DFT results

| compound | symmetry | case | measured | method | band gap in RPBE [eV] |
|---|---|---|---|---|---|
| monoclinic LiFeSi$_2$O$_6$ | P2$_1$, monoclinic | compare: structure | - | RPBE | 0.10 |
| Ti6Nb7Mo3Cu2 | P4mm | compare: mixture | - | RPBE | 0.00 |
| rhombohedral HgHfO$_3$ | R-3c, rhombohedral | compare: mixture | - | RPBE | 1.33 |
| ZnAu2RhO4 | P2/m | compare: mixture | - | RPBE | 0.00 |
| LiPtAl2 | Fm-3m | compare: mixture | - | RPBE | 0.00 |
| ScCo2B2 | I4/mmm | compare: mixture | - | RPBE | 0.00 |
| orthorhombic Ti$_2$O$_3$F$_2$ | Cmmm, orthorhombic | compare: mixture | - | RPBE | 2.58 |
| NaCaSbO4 | P2/m | compare: mixture | - | RPBE | 2.04 |
| triclinic Na$_3$BiCdO$_5$ | P-1, triclinic | compare: mixture | - | RPBE | 0.86 |
| LiPt | P-6m2 | compare: elements | - | RPBE | 0.00 |
| hexagonal KCdAs | P6$_3$/mmc, hexagonal | compare: structure | - | RPBE | 0.00 |
| orthorhombic LuCo$_2$B$_6$ | Immm, orthorhombic | compare: mixture | - | RPBE | 0.00 |
| monoclinic CsAs$_3$F$_{10}$ | Cm, monoclinic | compare: mixture | - | RPBE | 4.83 |
| trigonal LiBiSe$_2$ | P-3m1, trigonal | compare: structure | - | RPBE | 1.05 |
| triclinic Ba$_3$Ge$_7$S$_{17}$ | P1, triclinic | compare: mixture | - | RPBE | 1.89 |
| BaCu2Sn2 | C2/m | compare: mixture | - | RPBE | 0.00 |
| monoclinic tantalum oxynitride | P2$_1$/m, monoclinic | compare: structure | TaON (phase not stated): band gap = 2.4 eV (n-type) | RPBE | 1.98 |
| palladosilicide (palladium silicide) | - | compare: elements | band gap = 0 eV (a metal, no gap) | RPBE | 0.00 |
| cubic La$_3$Au$_3$Sb$_4$ | I-43d, cubic | compare: mixture | band gap = 0.15 eV (polycrystal, optical reflectivity) | RPBE | 0.59 |
| BaSr2As2 | P-3m1 | compare: mixture | - | RPBE | 1.50 |
| ThTaN3 | R-3c | compare: elements | - | RPBE | 0.72 |
| rhombohedral ordered YSb$_{0.5}$As$_{0.5}$ | R-3m, rhombohedral | compare: mixture | - | RPBE | 0.00 |
| rhombohedral Y$_2$Rh$_3$Si | R-3m, rhombohedral | compare: mixture | - | RPBE | 0.00 |
| Sr3CaHfO6 | R-3c | compare: mixture | - | RPBE | 3.89 |